DFT results

| Compound | Symmetry | Case | Theory | Remark | Result | lab value |
|---|---|---|---|---|---|---|
| tetragonal lanthanum dicarbide | I4/mmm | - | PET-OMat-S (machine-learned potential) | - | volume 17.1 Å³ per atom | volume = 16.95 Å³/atom (diffraction) |
| antifluorite lithium oxide | - | pressurized to 10 GPa | PET-OMAD-S (machine-learned potential) | - | longitudinal speed of sound in a polycrystal 10.04 km/s; transverse speed of sound in a polycrystal 6.120 km/s; elastic Debye temperature 1041 K | - |
| ZrScN2 | P4/mmm | - | PET-OMAD-S (machine-learned potential) | - | transverse speed of sound in a polycrystal 5.306 km/s; elastic Debye temperature 774.6 K | - |
| CsN2 | I4/mmm | - | r2SCAN | - | volume 25.8 Å³ per atom | - |
| delafossite copper gallium oxide | - | biaxial ε_∥ = +1.2%, (0001) plane | PET-OMat-S (machine-learned potential) | - | energy relative to the unstrained cell 2.470 meV/atom; mean in-plane stress, positive in tension 2.837 GPa | - |
| CaSi2Ge2 | P-3m1 | - | PBEsol | - | resistivity from phonons at 300 K (in the basal plane) 16.29 μΩ cm; resistivity from phonons at 300 K (along c) 37.13 μΩ cm; electron-phonon coupling constant λ 0.360; electrons' mean free path at 300 K 11.44 nm | - |
| B4Sb3P | P-43m | - | PBEsol+D3(BJ) | doubtful: it includes the strain energy of another functional's geometry | energy of mixing from BP and BSb in the F-43m structure 80.80 meV/atom | - |
| CsI | Fm-3m | - | PBEsol | - | shear modulus (Hill average) 4.47 GPa; Young's modulus (Hill average) 11.69 GPa; elastic constant C11 25.01 GPa; elastic constant C12 2.61 GPa; elastic constant C44 2.15 GPa; highest zone-centre vibration of the computed cell 64.88 cm⁻¹ | CsI (cubic, Pm-3m): shear modulus = 7.1 GPa (polycrystal, 293 K), Young's modulus = 18 GPa (polycrystal, 293 K) |
| W2IrPt | Pmm2 | - | PET-OMAD-S (machine-learned potential) | - | bulk modulus 327 GPa | - |
| KZnAs | P-6m2 | - | GW (G₀W₀@PBEsol) | - | calculated smallest direct gap 1.094 eV | - |
| InAlN2 | R3m | -0.8% biaxial strain in the (0001) plane | PBEsol | - | volume 12.7 Å³ per atom | - |
| L10 TiGa | - | in the TiAl lattice | PBEsol | - | magnetic moment 0.00 μB per atom | - |
| Sc2InYN4 | R-3m | - | PBE | - | hole mass (harmonic mean over directions) 0.427 m_e | - |
| ordered Sc0.5Al0.5N | P3m1 | biaxial ε_∥ = -3%, (0001) plane | PET-OMat-S (machine-learned potential) | - | energy relative to the unstrained cell 17.16 meV/atom; mean in-plane stress, positive in tension -7.746 GPa | - |
| BaCu2Se2 | I4/mmm | biaxial ε_∥ = -1%, (001) plane | PBE | - | electron effective mass 0.20 electron masses | - |
| Laves phase KBi2 | - | - | optB88-vdW | - | volume 37.4 Å³ per atom | - |